Simulation summary

Al2InP3 (P6322), -2.4% biaxial strain in the (10-10) plane by PET-OMAD-S (machine-learned potential) => cell volume per atom 17.2 Å³ per atom
rubidium hexafluorotitanate (#225) by r2SCAN meta-GGA => absorption edge at α = 10 μm⁻¹ 5.835 eV, reflectance R at λ = 589 nm 4.644 %, refractive index at a wavelength of 589 nm 1.549, k at 589 nm 0.000, refractive index at a wavelength of 193 nm 1.266
MoAu₂Ag (#123) by DFT (PBEsol) => bulk modulus B0 183 GPa
Zn6Te5O (Pm) by HSE06 hybrid DFT => cell volume per atom 25.8 Å³ per atom
SrNiZn₂ (#160) by DFT (PBEsol) => bulk modulus B0 58 GPa
PbCd₃S₄ (#8), under biaxial strain of +3% in the (100) plane by DFT (PBEsol) => calculated energy gap 1.14 eV
Ba₇CaO₈ (#187) by PBEsol+D3(BJ) => direction-averaged hole mass mh (harmonic mean) 0.736 m0
MgPd₂Al (#225) by r2SCAN-L => N(E) within ~0.2 eV of EF 0.379 states/eV per atom
osmium diantimonide (#58) by r2SCAN meta-GGA => calculated density 11.08 g/cm^3, mean nearest-neighbour distance 2.644 angstrom, lattice parameter a 5.967 angstrom, lattice parameter b 6.721 angstrom, c 3.243 angstrom, average distance from the Os site to its 6 nearest neighbors 2.661 angstrom [experimental value: density 11.291 g/cm³ (loellingite), a = 5.938, b = 6.696, c = 3.204 Å (298 K, diffraction, on the paper's own axes)]
Ag2CoSn (P63/mmc) by DFT (PBEsol) => N(E) within ~0.2 eV of EF 0.800 states/eV per atom, spin polarization ratio near the Fermi energy -11.52 %, arithmetic mean of the Voigt and Reuss shear moduli 38.36 GPa, aggregate Young's modulus Y (VRH) 104.1 GPa, elastic modulus C11 192.7 GPa, elastic modulus C12 120.6 GPa
LaAlS₂ (#31) by AM05 => cell volume per atom 20.7 Å³ per atom
MgCdZn₂S₄ (#111) by HISS => calculated energy gap 3.70 eV